{"compound": "DyCuSi", "space_group": "P63/mmc", "method": "r2SCAN meta-GGA", "energy of formation [eV/atom]": -0.74}
{"compound": "orthorhombic Cd(NH3)2I2", "space_group": "Imma", "method": "r2SCAN+rVV10", "energy of formation [eV/atom]": -0.53, "experimental value": "Cd(NH3)2I2 (phase not stated): formation enthalpy -104 kcal/mol (298 K)"}
{"compound": "rhombohedral magnesium selenite", "space_group": "R-3", "method": "rev-vdW-DF2", "energy of formation [eV/atom]": -1.73, "experimental value": "MgSeO3 (phase not stated): formation enthalpy -899.75 kJ/mol (298 K)"}
{"compound": "cubic CaBe15S16", "space_group": "I-43m", "method": "r2SCAN meta-GGA", "energy of formation [eV/atom]": -1.23}
{"compound": "tetragonal Mo4Sb", "space_group": "P4/nmm", "method": "r2SCAN meta-GGA", "energy of formation [eV/atom]": 0.04}
{"compound": "BeB2S4", "space_group": "I-4", "method": "r2SCAN meta-GGA", "energy of formation [eV/atom]": -0.67}
{"compound": "tetragonal Sr2ScSn2", "space_group": "P4/mbm", "method": "r2SCAN meta-GGA", "energy of formation [eV/atom]": -0.66}
{"compound": "trigonal NaCaErF6", "space_group": "P3", "method": "r2SCAN meta-GGA", "energy of formation [eV/atom]": -4.12}
{"compound": "Rh2Pb3", "space_group": "P-3m1", "method": "r2SCAN+rVV10", "energy of formation [eV/atom]": -0.04}
{"compound": "tetragonal LaZrPt", "space_group": "I4/mmm", "method": "DFT (PBE)", "energy of formation [eV/atom]": -0.72}
{"compound": "rhombohedral LuInO3", "space_group": "R-3", "method": "r2SCAN meta-GGA", "energy of formation [eV/atom]": -2.80}
{"compound": "hexagonal GdPdSb", "space_group": "P63mc", "method": "r2SCAN meta-GGA", "energy of formation [eV/atom]": -1.16}
{"compound": "rhombohedral Pb2LuNbO6", "space_group": "R3", "method": "r2SCAN meta-GGA", "energy of formation [eV/atom]": -2.52}
{"compound": "hexagonal niobium(IV) sulfide", "space_group": "P-6m2", "method": "optB86b-vdW", "energy of formation [eV/atom]": -1.11, "experimental value": "NbS2 (phase not stated): formation enthalpy -356 kJ/mol (298.15 K)"}
{"compound": "NbOCl2F", "space_group": "P-1", "method": "r2SCAN+rVV10", "energy of formation [eV/atom]": -2.42}
{"compound": "hexagonal magnesium carbodiimide", "space_group": "P63/mmc", "method": "r2SCAN meta-GGA", "energy of formation [eV/atom]": -0.76, "experimental value": "MgCN2 (R-3m): formation enthalpy -61 kcal/mol (298 K)"}
{"compound": "Cs3As2I9", "space_group": "P-3m1", "method": "r2SCAN+rVV10", "energy of formation [eV/atom]": -0.94}
{"compound": "cubic BaPtGe", "space_group": "P213", "method": "r2SCAN meta-GGA", "energy of formation [eV/atom]": -1.02}
{"compound": "SrUO4", "space_group": "R-3m", "method": "r2SCAN meta-GGA", "energy of formation [eV/atom]": -3.45, "experimental value": "formation enthalpy -1989.6 kJ/mol (α, 298.15 K, solution calorimetry)"}
{"compound": "tetragonal stannic fluoride", "space_group": "I4/mmm", "method": "r2SCAN+rVV10", "energy of formation [eV/atom]": -2.67, "experimental value": "formation enthalpy -1171 kJ/mol"}
{"compound": "tetragonal PrNiAs2", "space_group": "P4/nmm", "method": "r2SCAN meta-GGA", "energy of formation [eV/atom]": -0.97}
{"compound": "cubic copper monochloride", "space_group": "Pa-3", "method": "r2SCAN meta-GGA", "energy of formation [eV/atom]": -0.53, "experimental value": "CuCl (nantokite, F-43m): formation enthalpy -137.2 kJ/mol (298 K)"}
{"compound": "BaZnO2", "space_group": "P3121", "method": "r2SCAN meta-GGA", "energy of formation [eV/atom]": -2.26}
{"compound": "PdO2", "space_group": "P-3m1", "method": "rev-vdW-DF2", "energy of formation [eV/atom]": -0.48}
{"compound": "ZnInGaS4", "space_group": "I-4", "method": "r2SCAN+rVV10", "energy of formation [eV/atom]": -0.85}
{"compound": "orthorhombic CsLaCdSe3", "space_group": "Cmcm", "method": "r2SCAN+rVV10", "energy of formation [eV/atom]": -1.65}
{"compound": "tetragonal rubidium tantalate", "space_group": "P4mm", "method": "r2SCAN meta-GGA", "energy of formation [eV/atom]": -2.83}
{"compound": "orthorhombic BaGa2SiTe6", "space_group": "I222", "method": "r2SCAN+rVV10", "energy of formation [eV/atom]": -0.63}
{"compound": "cubic cadmium pyrovanadate", "space_group": "Fd-3m", "method": "r2SCAN+rVV10", "energy of formation [eV/atom]": -2.12}
{"compound": "B1 cerium monosulfide", "method": "r2SCAN meta-GGA", "energy of formation [eV/atom]": -2.35, "experimental value": "formation enthalpy -459.4 kJ/mol (298 K)"}
{"compound": "cubic nickel sulphide", "space_group": "F-43m", "method": "DFT (PBE)", "energy of formation [eV/atom]": -0.35, "experimental value": "NiS (α): formation enthalpy -82 kJ/mol, or -0.425 eV/atom"}
{"compound": "rhombohedral Li2HfI6", "space_group": "R-3", "method": "r2SCAN+rVV10", "energy of formation [eV/atom]": -1.20}